DFT results

1. rhombohedral As2 Cs3 Li3 (No. 166), substitutional Sn impurity at the As site (Sn(As)), on 1 of 8 sublattice sites: DFT-PBEsol unit-cell edge length a 6.448 Å, c lattice constant 22.43 Å, ⟨dNN⟩ (dopant site, 3-fold coordination) 2.753 Å, ΔV_atom/V_atom 2.705 %
2. Sr2LuNbO6 (P21/c), neutral Lu vacancy, 40-atom cell: DFT-r2SCAN computed largest spacing between adjacent energy levels near the Fermi level 2.908 eV, computed ε(lowest unoccupied) − ε(highest occupied) 0.000 eV
3. monoclinic Se4 V1 Zr1 (No. 10), substitutional As impurity at the Se site (As(Se)) (next to 1 V and 2 Zr), 25% As substitution: MS-PBEl density of states within about 0.4 eV of the Fermi energy 0.470 states/eV per atom, DOS spin polarization near EF 40.67 %, net spin magnetic moment per cell 0.640 Bohr magnetons, largest atomic spin magnetic moment 0.991 Bohr magnetons
4. marrite (AgPbAsS₃), (0 0 1)-oriented surface, 10.8 Å thin film: TM IP 5.4 eV
5. rhombohedral Ag3 Cu1 F8 (No. 166), substitutional Cd impurity at the Cu site (Cd(Cu)), on 1 of 4 sublattice sites: PET-OMat-S (machine-learned potential) substitutional energy -1.4 eV
6. triclinic Ni4 Pt7 (No. 2): SevenNet-0 (machine-learned potential) mean atomic volume 14 Å³ per atom
7. Mg3RhPd2Ga3 (P-62m), In substituting for Mg, 1 in 9: DFT-HSE06 density of states within about 0.4 eV of the Fermi energy 0.319 states/eV per atom
8. tetragonal Al1 In1 Ti2(1 1 0) slab (No. 123), 8.1 Å thin film: WC (remark: doubtful: it includes the strain energy of another functional's geometry) surface energy γ 1.6 J m⁻²
9. monoclinic Ga1 In5 N4 Sb2 (No. 8), substitutional As impurity at the N site (As(N)) (site 3 of 4), 25% As substitution: MVS density of states within about 0.4 eV of the Fermi energy 0.094 states/eV per atom
10. β′-Mg₉Si₅, substitutional Ir impurity at the Si site (Ir(Si)) (site 1 of 3), on 1 of 10 sublattice sites: r2SCAN+D3(BJ) substitutional energy 0.3 eV
11. trigonal Cd4 S5 Te3 Zn4 (No. 156), substitutional Br impurity at the S site (Br(S)) (site 5 of 5), on 1 of 15 sublattice sites: TM (remark: doubtful) net spin magnetic moment per cell 0.318 Bohr magnetons, largest atomic spin magnetic moment 0.018 Bohr magnetons
12. rhombohedral Fe2 Mn1 Ni1 (No. 166): HISS computed electronic band gap 0.0 eV
13. tetragonal B2 Ir1 La2 N2 Rh1(0 0 1) slab (No. 115), 7.5 Å thin film: rev-vdW-DF2 (remark: doubtful: it includes the strain energy of another functional's geometry) surface energy γ 1.2 J m⁻²
14. hexagonal Co3 Ge1 Sc1 U1 (No. 186): DFT-PBEsol mean atomic volume 14 Å³ per atom
15. tetragonal Co1 V8 (No. 139): DFT-HSE06 computed electronic band gap 0.0 eV
16. K3NaNb4O12 (Im-3m): MN12-SX computed electronic band gap 3.2 eV
17. K2TiBrCl5 (I4mm): PET-OMat-S (machine-learned potential) highest Γ-point phonon frequency of the simulation cell 322.0 cm-1
18. orthorhombic La1 Rh2 Zn5 (No. 71), substitutional Ag impurity at the Zn site (Ag(Zn)) (9-fold site), on 1 of 20 sublattice sites: HISS density of states within about 0.4 eV of the Fermi energy 0.357 states/eV per atom
19. rhombohedral Ag2 Pt3(0001) slab (No. 166), 11.7 Å thin film: DFT-HSE06 (remark: doubtful: it includes the strain energy of another functional's geometry) surface energy γ 1.0 J m⁻²
20. tetragonal B2 Fe3 (No. 127), substitutional Ni impurity at the Fe site (Ni(Fe)) (4-fold site), on 1 of 24 sublattice sites: DFT-PBEsol density of states within about 0.4 eV of the Fermi energy 0.786 states/eV per atom, DOS spin polarization near EF -19.54 %, net spin magnetic moment per cell 39.08 Bohr magnetons, largest atomic spin magnetic moment 1.923 Bohr magnetons
21. orthorhombic TaO₂F (tantalum dioxyfluoride) (No. 74), neutral Ta-site vacancy (V(Ta)), pure-element reservoirs, 32-atom supercell: DFT-PBEsol (remark: doubtful: the cell isn't fully relaxed) ΔEf 15.4 eV
22. monoclinic Mo1 S2 Se2 V1 (No. 6), neutral Se-site vacancy (v(Se)) (site 1 of 4), 24-site supercell: r2SCAN+D3(BJ) density of states within about 0.4 eV of the Fermi energy 0.208 states/eV per atom, DOS spin polarization near EF 11.48 %, net spin magnetic moment per cell 1.821 Bohr magnetons, largest atomic spin magnetic moment 0.691 Bohr magnetons
23. orthorhombic perovskite lanthanum gallate, substitutional Se impurity at the Ga site (Se(Ga)), on 1 of 8 sublattice sites: DFT-PBEsol (remark: doubtful) computed largest spacing between adjacent energy levels near the Fermi level 1.728 eV; vs experiment: undoped LaGaO3 (Pnma): band gap = 4.4 eV
24. tetragonal Co4 Fe5 Ni1(1 0 1) slab (No. 83), 10.3 Å thin film: r2SCAN+rVV10 magnetic moment 2.3 μB per atom